compound  symmetry  case  method  mean atomic volume [Å3/atom]  experimental value
Cl3CsIIn2Tl  P1  P1-type order, 45% pairs of dissimilar atoms  PET-MAD-S 1.6 (machine-learned potential)  36.6  -
AsBrTe  C2/m  -  PET-OMat-S+D3(BJ) (machine-learned potential)  28.1  -
AlCa4Ni4  C2/m  -  PBEsol  19.8  -
Cd3HgSe8Zn4  R3m  at 4.5 gigapascals  r2SCAN  24.1  -
BaTiS4  C2/c  -1% biaxial strain in the (100) plane  r2SCAN  27.6  -
W2Mo  Cmcm  +1.6% biaxial strain in the (001) plane  r2SCAN  16.1  -
C12H12N2S2  P-1  -  PET-MAD-S 1.6+D3(BJ) (machine-learned potential)  10.4  -
Ca3Pt4Y  I4/mmm  +1.5% [001] uniaxial strain  PBEsol  20.4  -
PbTa3  I-42m  (110)-plane biaxial strain: -3%  PBEsol  19.2  -
AlGaSe2  I4/mcm  -  rSCAN  23.6  -
Ga3Pt5  Pbam  -  r2SCAN  14.9  Ga3Pt5 (Cmmm): volume 14.74 Å³/atom (diffraction)
Hf3TaC2N2  R-3m  -  PBEsol  11.4  -
CaGe4Mg2SrZn2  C222  -  PET-OMAD-S (machine-learned potential)  20.7  -
O6RuSr2Zn  C2/m  -  CHGNet 0.3.0 (machine-learned potential)  12.7  -
Cs3H4KPd2  Amm2  -  PET-MAD-S 1.6+D3(BJ) (machine-learned potential)  24.3  -
MoRu2Si3Zr3  Amm2  -1% [001] uniaxial strain  PET-MAD-S 1.6 (machine-learned potential)  16.1  -